Simulation summary

We ran DFT (PBEsol) on β-CuCNS in P6$_{3}$mc (remark: without LO-TO splitting) and found that its maximum zone-center phonon frequency (no LO-TO splitting) is 2197 cm⁻¹. Measurements on CuCNS (3-layer polytype, R3m) find a highest zone-centre phonon of 2173 cm⁻¹ (powder, Raman).
We ran DFT (PBEsol) on AuGa$_{3}$ in Pm-3n (at p = 10 GPa) (remark: doubtful) and found that its DOS within ~0.2 eV of E$_{F}$ is 0.373 states/eV per atom.
When In in C2/m is calculated with DFT (PBEsol), the DOS within ~0.4 eV of E$_{F}$ is 0.465 states/eV per atom.
When ZnTe in F-43m is calculated with r2SCAN+D3(BJ)-ATM+SOC, the atomic volume is 28.2 Å³ per atom. Experiment gives it a volume of 28.08 Å³/atom (diffraction).